First-principles data

Experimentally, Be (P63/mmc) has a C33 of 336.4 GPa (single crystal, 298 K, adiabatic) and a C44 of 170.6 GPa (hcp, single crystal, 298 K). DFT-PBEsol predicts that Be [P63/mmc] has a C33 of 382.5 GPa, a C44 of 168.2 GPa, a ħω_p (directional average) of 5.747 eV, a basal-plane Drude plasma energy ħω_p of 6.116 eV, an intraband plasma frequency ωp (E ∥ c) of 4.928 eV and a ρ × λ (directional average) of 18.74 10⁻¹⁶ Ω m².
DFT (LDA) predicts that In₃BN₄ [P3m1] (remark: doubtful: the gap is so narrow that the bands may be inverted) has an effective mass of electrons of 0.06 mₑ.
LDA+U gives an isolated sheet of FeCl₃ an electron affinity of 6.04 eV.
PET-OMAD-S (machine-learned potential) predicts that Al₃GaO₆ [R3] (uniaxial strain ε = +1% along [11-20]) has a cell volume per atom of 8.9 Å³ per atom.
DFT-PBEsol predicts that SnGe₃O₈ [P2] (uniaxial strain ε = +1% along [001]) (remark: without LO-TO splitting) has a highest Γ-point phonon frequency of 764 cm⁻¹.
PBEsol+U gives Mn₃LiCsO₆ [C2] a largest atomic spin magnetic moment of 3.239 μB.
When Pd3Rb2Se4 (orthorhombic Fddd, layered kagome) is measured, a = 11.075, b = 27.094, c = 6.355 Å (powder XRD, on the paper's own axes). DFT-PBEsol predicts that Pd₃Rb₂Se₄ [Fddd] ((001)-plane biaxial strain: -0.75%) has a lattice constant a of 6.301 Å, a cell length b of 11.00 Å, a mass density of 5.695 g/cm^3, an average nearest-neighbor distance ⟨dNN⟩ of 2.709 Å, a minimum distance from Se to its nearest neighbors of 2.451 Å and a maximum first-shell bond length around selenium of 2.458 Å.
DFT (LDA) predicts that cubic BaPbO3 [Pm-3m] has a G_VRH of 71.90 GPa, a polycrystalline Young's modulus (Hill) of 181.8 GPa, a C11 of 253.8 GPa, a C12 of 65.86 GPa, a C44 of 60.05 GPa and a Poisson's ratio νH in the Hill approximation of 0.264.
DFT-PBE gives BeCd₃Se₂Te₂ [P3m1] a harmonic average of the effective mass of holes over crystal directions of 0.252 mₑ.
PET-OMat-S (machine-learned potential) gives Cu₄PdLa [R3m] (remark: without LO-TO splitting) a highest Γ-point phonon frequency of 264 cm⁻¹.
DFT (r2SCAN) predicts that Mn₂CaP₂ [P-3m1] (ferromagnetic (11-20) sheets with alternating magnetization) (remark: doubtful: it includes the strain energy of another functional's geometry) has an energy difference ΔE with respect to the ferromagnetically initialised state of -237.0 meV per Mn atom.
DFT-PBEsol gives Zn₄S₃O [P3m1] ((0001)-plane biaxial strain: -2%) a lattice constant a of 3.587 Å, a lattice constant c of 12.06 Å, a mass density of 4.616 g/cm^3, an average nearest-neighbor distance ⟨dNN⟩ of 2.168 Å, a minimum distance from Zn to its nearest neighbors of 1.953 Å and a maximum first-shell bond length around zinc of 2.303 Å.
bond-order (force field) predicts that Cd₃SeTe₂ [I-4m2] ((001)-plane biaxial strain: -1.6%) has a strain-induced change in total energy of 2.692 meV/atom and an average in-plane normal stress (+ tensile, − compressive) of -0.834 GPa.
DFT-PBE gives IrV₃Sr₂ [P6₃/mmc] a lattice constant a of 5.957 Å and a lattice constant c of 9.230 Å.
PET-OMat-S (machine-learned potential) gives Mg2CdZnO4 [P3m1] a cell volume per atom of 13.4 Å³ per atom.
PBE+D3(BJ) gives W3S5Se [Cm] (+1% biaxial strain in the (001) plane) a lattice constant a of 5.557 Å, a cell length b of 9.625 Å, a lattice constant c of 6.364 Å, a mass density of 8.060 g/cm^3, an average nearest-neighbor distance ⟨dNN⟩ of 2.427 Å and a minimum distance from S to its nearest neighbors of 2.411 Å.